## CsRb2BiO4 (I-42m)
vdW-DF-cx results
remark: doubtful
hole mass (harmonic mean over directions): 3.415 m_e

## Ir3Sn7 (Im-3m)
DFT (r2SCAN) results
reflectance at 589 nm: 51.23 %
refractive index at 589 nm: 5.027
extinction coefficient at 589 nm: 2.216
refractive index at 193 nm: 1.249
extinction coefficient at 193 nm: 2.795

## NaHg (R-3m), external pressure of 4 GPa
DFT (LDA) results
volume: 21 Å³ per atom
experimental value: NaHg (Cmcm) at ambient pressure: volume = 25.26 Å³/atom (diffraction)

## IrPtAg3Al5 (P4mm)
HSEsol results
density of states within about 0.2 eV of the Fermi level: 0.235 states/eV per atom

## HfZrTaNbSn2 (Ama2)
mBEEF results
remark: doubtful: it includes the strain energy of another functional's geometry
energy relative to the C2 order: 0.622 meV/atom

## Pd5AuSb (P4/mmm)
hybrid DFT (HSE06) results
density of states within about 0.2 eV of the Fermi level: 0.334 states/eV per atom

## Ti4TaGe5 (P4/mmm)
SCAN results
reflectance at 589 nm: 64.65 %
refractive index at 589 nm: 2.802
extinction coefficient at 589 nm: 4.154
extinction coefficient at 193 nm: 2.803

## WNi2Si2 (I4/mmm)
PBEsol+DMFT results
largest lasting moment of a d shell in the paramagnet: 0.010 μB
largest instantaneous moment of a d shell: 0.930 μB
mass enhancement of the quasiparticles: 1.057